## Zn₄S₂SeTe (P3m1)
PET-OMat-S (machine-learned potential) results
remark: without LO-TO splitting
highest Γ-point phonon frequency: 309 cm^-1

## Al3P2As (P3m1), -1.5% uniaxial strain along [0001]
GFN1-xTB (tight binding) results
remark: without LO-TO splitting
highest Γ-point phonon frequency: 426 cm^-1

## NaAgCl₂ (R3m)
PET-OMat-S+D3(BJ) (machine-learned potential) results
remark: without LO-TO splitting
highest Γ-point phonon frequency: 232 cm^-1

## rhombohedral barium titanate (R3m)
PBEsol results
remark: without LO-TO splitting
highest Γ-point phonon frequency: 518 cm^-1
experimental value: highest zone-centre phonon = 522 cm⁻¹ (single crystal, Raman scattering)

## Ca4P2O (I4/mmm), +2.25% biaxial strain in the (110) plane, other dimensions held
LDA results
remark: without LO-TO splitting
highest Γ-point phonon frequency: 455 cm^-1

## Os (P63/mmc)
PBE results
remark: without LO-TO splitting
highest Γ-point phonon frequency: 214 cm^-1

## MoAg (Cmmm), +1% biaxial strain in the (100) plane
PBE results
remark: without LO-TO splitting
highest Γ-point phonon frequency: 194 cm^-1

## InScAl₂O₆ (P2₁/c), (001) biaxial strain, ε = -0.5%
PBE results
remark: without LO-TO splitting
highest Γ-point phonon frequency: 772 cm^-1

## Nb₂AsP (Imm2), -0.5% strain applied along the [100] axis
MACE-MPA-0 (machine-learned potential) results
remark: without LO-TO splitting
highest Γ-point phonon frequency: 293 cm^-1

## zirconium silicon sulfide (ZrSiS) (P4/nmm)
PET-MAD-S 1.6 (machine-learned potential) results
remark: without LO-TO splitting
highest Γ-point phonon frequency: 325 cm^-1
experimental value: highest zone-centre phonon = 347 cm⁻¹ (tetragonal PbFCl-type, single crystal, 300 K, Raman spectroscopy)

## MgZnSe2 (P3m1), +1.6% biaxial strain in the (0001) plane, other dimensions held
PBEsol results
remark: without LO-TO splitting
highest Γ-point phonon frequency: 280 cm^-1

## W₂MoSi₆ (C222), at 2.5 gigapascals
PET-OMat-S+D3(BJ) (machine-learned potential) results
remark: without LO-TO splitting
highest Γ-point phonon frequency: 445 cm^-1